- MgCdS2 (P-4m2), -1.2% biaxial strain in the (001) plane: PET-OMat-S+D3(BJ) (machine-learned potential) elastic strain energy 1.027 meV atom⁻¹, average in-plane stress (tensile positive) -0.584 GPa
- ordered Cd0.5Zn0.5S (P3m1), biaxially strained by +2% in the (0001) plane, cell otherwise fixed: r2SCAN meta-GGA average distance from each atom to its closest neighbor 2.414 Å, shortest Zn–neighbor distance in the first coordination shell 2.343 Å, maximum distance from Zn to its first-shell neighbors 2.438 Å
- Ni3S (Cmcm): r2SCAN meta-GGA minimum optical phonon frequency ω_min at the Γ point (imaginary modes negative) 81.34 cm⁻¹
- SrTl (Pm-3m): DFT (PBEsol) bulk elastic modulus 30 GPa
- Ti2Cd (I4/mmm): BEEF-vdW atomic volume 18.6 Å^3/atom; vs experiment: volume 18.36 Å³/atom (diffraction)
- CdAs2O6 (P-31m), on the lattice of MgAs2O6: G0W0+BSE index of refraction at 589 nm (excitons included) 1.903
- TaNbCuNi (P4mm): DFT-LDA atomic volume 13.9 Å^3/atom
- I2BrF (C2/m): rVV10 computed VBM–CBM gap 0.44 eV
- Ge3SSe5 (P3m1): r2SCAN+rVV10 bulk elastic modulus 38 GPa
- Mg2ScSn (P4/mmm), at 4 GPa: PET-OMAD-S (machine-learned potential) minimum optical phonon frequency ω_min at the Γ point (imaginary modes negative) 158.2 cm⁻¹
- Ti2FeIr2PtAl2 (P-4m2): DFT (PBEsol) C13 170.6 GPa, C33 343.6 GPa, C44 122.1 GPa, maximum spin magnetic moment on a single atom 0.188 μ_B, polycrystalline Poisson's ratio ν (Hill average) 0.285, polycrystalline P-wave velocity 5.689 km s⁻¹
- PtRh3 (Cmmm): HSEsol computed VBM–CBM gap 0.00 eV